First-principles data

In experiments on Sb2SeTe2 (alloy, R-3m), the band gap is 0.24 eV (300 K, infrared transmission). HSE06@PBE gives Sb2SeTe2 [Pm] (remark: doubtful: the gap is so narrow that the bands may be crossed or inverted) a calculated min. direct gap of 0.052 eV.